{"compound": "trigonal Nb4Ti2Mo3", "space_group": "P-3m1", "method": "MACE-MPA-0 (machine-learned potential)", "shear modulus (Hill average) [GPa]": 34.94, "Young's modulus (Hill average) [GPa]": 98.28, "elastic constant C11 [GPa]": 221.1, "elastic constant C12 [GPa]": 140.0, "elastic constant C13 [GPa]": 151.1, "elastic constant C33 [GPa]": 258.9}
{"compound": "zinc-blende SrO", "space_group": "F-43m", "observed": "SrO (Fm-3m): formation enthalpy -592 kJ/mol (298 K)", "method": "DFT-r2SCAN", "energy of formation [eV/atom]": -2.77}
{"compound": "Cd2SiGePSbAs2", "space_group": "P1", "method": "DFT (LDA)", "mean electron mass [m_e]": 0.04}
{"compound": "triclinic CoC2N2S2", "space_group": "P-1", "observed": "CoC2N2S2 (C2/m): ordered moment 3.018 μB (for Co, 1.5 K, powder neutron diffraction)", "method": "LDA+U", "largest spin moment on one atom [μB]": 2.415}
{"compound": "monoclinic PdPbS4", "space_group": "C2/m", "method": "rVV10", "volume [Å³/atom]": 21.9}
{"compound": "hexagonal Ti2MoC2Si", "space_group": "P-6m2", "method": "r2SCAN+D3(BJ)-ATM", "volume [Å³/atom]": 11.8}
{"compound": "Ra2ZnF6", "space_group": "P-3m1", "method": "PET-MAD-S 1.6 (machine-learned potential)", "elastic constant C44 [GPa]": 38.19, "Poisson's ratio (Hill average)": 0.318, "longitudinal speed of sound in a polycrystal [km/s]": 3.880, "transverse speed of sound in a polycrystal [km/s]": 2.003, "elastic Debye temperature [K]": 264.6}
{"compound": "monoclinic NaAsS2", "space_group": "C2/c", "method": "TASK", "hole mass (harmonic mean over directions) [m_e]": 0.829}
{"compound": "B2 NiAl", "space_group": "Pm-3m", "system": "+6.75% shear strain between [001] and [110]", "method": "EAM (force field)", "energy relative to the unstrained cell [meV/atom]": 19.74, "shear stress [GPa]": 8.242}
{"compound": "rhombohedral Pb3SnSe2Te2", "space_group": "R3m", "method": "PET-MAD-S 1.6 (machine-learned potential)", "remark": "without LO-TO splitting", "top optical phonon [cm-1]": 149}
{"compound": "tetragonal barium antimonate (BaSb2O6)", "space_group": "P4/mmm", "system": "+2% equibiaxial strain in (001), other strain components zero", "method": "AM05", "density of states within about 0.2 eV of the Fermi level [states/eV per atom]": 0.279}
{"compound": "HfInTe2", "space_group": "R-3m", "method": "DFT-HSE06", "remark": "doubtful: it includes the strain energy of another functional's geometry", "energy of formation [eV/atom]": -0.62}
{"compound": "orthorhombic Sr2ZnO3", "space_group": "Pnma", "system": "biaxial ε∥ = +1%, (100) plane", "method": "DFT-PBEsol", "volume [Å³/atom]": 14.5}
{"compound": "monoclinic SrIrZn2", "space_group": "Cm", "method": "BEEF-vdW", "density of states within about 0.4 eV of the Fermi level [states/eV per atom]": 0.487}
{"compound": "rhombohedral Hf3O", "space_group": "R-3c", "method": "PET-MAD-S 1.6 (machine-learned potential)", "remark": "without LO-TO splitting", "top optical phonon [cm-1]": 435}
{"compound": "KInC2O6", "space_group": "R-3", "method": "HISS", "calculated band gap [eV]": 6.61}
{"compound": "cubic OsGe", "space_group": "P213", "method": "optB88-vdW", "volume [Å³/atom]": 15.5}
{"compound": "trigonal InAl3SbAs3", "space_group": "P3m1", "system": "biaxial ε∥ = +1.5%, (10-10) plane", "method": "PET-OMat-S (machine-learned potential)", "energy relative to the unstrained cell [meV/atom]": 4.176, "mean in-plane stress, positive in tension [GPa]": 1.647}
{"compound": "MoP", "space_group": "P-6m2", "system": "+0.8% uniaxial strain along [1-100]", "method": "DFT-HSE06", "lowest optical phonon at the zone centre (negative if imaginary) [cm⁻¹]": 416.7}
{"compound": "K2RbSc3Se6", "space_group": "Cm", "method": "DFT-r2SCAN", "remark": "doubtful", "mean electron mass [m_e]": 0.83}
{"compound": "MoSn3S6Se2", "space_group": "C2/m", "method": "DFT-PBEsol", "lowest optical phonon at the zone centre (negative if imaginary) [cm⁻¹]": -70.28}
{"compound": "Mn4Al3Si", "space_group": "P4/mmm", "method": "PBEsol+SOC", "density of states within about 0.2 eV of the Fermi level [states/eV per atom]": 0.826, "largest spin moment on one atom [μB]": 1.915, "largest orbital moment on one atom, in size [μB]": 0.044}
{"compound": "tetragonal lead dioxide (PbO2)", "space_group": "I41/amd", "system": "+3% equibiaxial strain in (100), other strain components zero", "observed": "unstrained PbO2 (P42/mnm): highest zone-centre phonon 653 cm⁻¹ (Raman)", "method": "PET-MAD-S 1.6 (machine-learned potential)", "remark": "without LO-TO splitting", "top optical phonon [cm-1]": 609}
{"compound": "monoclinic In2AlGaP2Sb2", "space_group": "Pm", "method": "DFT-HSE06", "highest zone-centre vibration of the computed cell [cm⁻¹]": 367.1, "energy of mixing from InGaPSb and InAlPSb in the Pm structure [meV/atom]": 0.377}